Calculations on the rhenium chloride ReCl6 (R-3, No. 148) (pressure: 2 GPa) with r2SCAN+rVV10 yield a net moment of 0.1 μB/atom.
With GGA-PBEsol, we obtain for TiS (P-6m2) a lattice constant a of 3.222 Å, a lattice constant c of 3.186 Å, a density of 4.635 g/cm³, a mean distance to the nearest neighbour of 2.449 Å, a shortest distance from S to its first shell of neighbours of 2.449 Å and a longest distance from S to its first shell of neighbours of 2.449 Å. Measurements on it find a = 3.287, c = 3.21 Å (powder). Measurements on TiS (P63/mmc) find a density of 4.57 g/cm³ (x-ray).